Computed values

r2SCAN meta-GGA predicts that tetragonal Al4GaNi (P4/mmm) has a heat of formation of -0.29 eV/atom.
r2SCAN+rVV10 predicts that monoclinic As2AuCs4Cu (C2/m) has a heat of formation of -0.54 eV/atom.
r2SCAN+D3(BJ) predicts that SrAlGaB2O7 (R3) (-1.5% biaxial strain in the (0001) plane) has a calculated lowest direct bandgap of 5.002 eV.
DFT (PBEsol) gives cubic GeO2SnSr6 (Fm-3m) a Debye temperature Θ_D from the average sound velocity of 319.2 K.
r2SCAN+rVV10 predicts that tetragonal CsKMgSe2 (I-4m2) has a heat of formation of -1.15 eV/atom.
r2SCAN meta-GGA gives monoclinic CSi6Sn (Cm) (remark: doubtful: the cell and its end members may not have kept one structure) a formation energy referenced to the Cm phases of SnSi3 and CSi3 of 172.0 meV per atom.
DFT (PBEsol) gives tetragonal MgSm2Y (P4mm) a density of electronic states g(E) within roughly 0.2 eV on either side of the Fermi level of 4.574 states/eV per atom, an average Fermi velocity of 0.651 10⁵ m/s, a spin polarization P close to the Fermi level of 73.32 % and a largest local magnetic moment (spin contribution) of 6.061 μ_B.
r2SCAN meta-GGA gives TiAg3 (P63/mmc) (+2% biaxial strain in the (0001) plane) (remark: doubtful) a min. optical phonon freq. at Γ (imag. as negative) of -156.2 cm⁻¹.
optB88-vdW predicts that NaInZrSe3 (P21/m) (remark: doubtful: it includes the strain energy of another functional's geometry) has a heat of formation of -1.12 eV/atom.
HSE06 hybrid DFT gives tetragonal AgPd (P4/mmm) (3/3 superlattice) a calculated energy gap of 0.00 eV.
MACE-MPA-0 (machine-learned potential) predicts that rhombohedral Ge2PtSr (R-3m) has a V/N of 22.3 Å³ per atom.
DFT (PBEsol) gives trigonal MoN4Ta2W (P3m1) a heat of formation of -0.83 eV/atom.
GW (G0W0@PBE) gives cubic CdF6Tl2Zn (Fm-3m) a calculated lowest direct bandgap of 6.365 eV.
vdW-DF2 predicts that LaAlCO (P63mc) (remark: doubtful) has a hole effective mass (harmonic mean over directions) of 1.553 m_e.
r2SCAN+rVV10 predicts that tetragonal Fe6GeZn (P4/mmm) has a V/N of 11.9 Å³ per atom.
PBEsol+SOC gives CrSb2 (I4/mcm) a density of electronic states g(E) within roughly 0.4 eV on either side of the Fermi level of 0.753 states/eV per atom, a largest local magnetic moment (spin contribution) of 2.664 μ_B and a magnitude of the largest atomic orbital magnetic moment of 0.011 μ_B. When CrSb2 (Pnnm) is measured, the ordered moment is 1.94 μB (for Cr, by neutron diffraction).